First-principles data

According to r2SCAN meta-GGA, Pu2O2S (P-3m1) has a volume per atom of 18.0 Å³ per atom. In the lab, it shows a volume of 18.13 Å³/atom (diffraction).
According to r²SCAN+D4, trigonal La₄C₂TeCl₂ (P-3m1, trigonal) has an enthalpy of formation of -1.37 eV atom⁻¹.
At the DFT (PBE) level, orthorhombic TaOsIr (Pnma, orthorhombic) shows an enthalpy of formation of -0.42 eV atom⁻¹.
According to a test of r²SCAN+U's magnetic order (no splitting calculated), orthorhombic RbMnZrF₇ (Cmcm, orthorhombic) has an average altermagnetic spin splitting (HSE06) of 0.000 eV.